Computed values

Formula; Symmetry; Case; Theory; Result; measured
Cr3PtAu4; P2/m; +2.4% uniaxial strain along [100]; PBEsol; "longest distance from Pt to its first shell of neighbours 2.864 Å; mean transverse strain -0.752 %"; -
Zn2La; Imma, no. 74; +1.5% (010) biaxial strain; PBEsol; volume 21 Å³ per atom; unstrained Zn2La (Imma): volume 23.00 Å³/atom (diffraction)
PtGe4; P3121, no. 152; -; HSE06; calculated band gap 0.0 eV; -
NiMgC2; P4/nmm, no. 129; -; r²SCAN; "elastic constant C44 52.11 GPa; Poisson's ratio (Hill average) 0.295; longitudinal speed of sound in a polycrystal 7.580 km/s; transverse speed of sound in a polycrystal 4.084 km/s; elastic Debye temperature 624.5 K"; -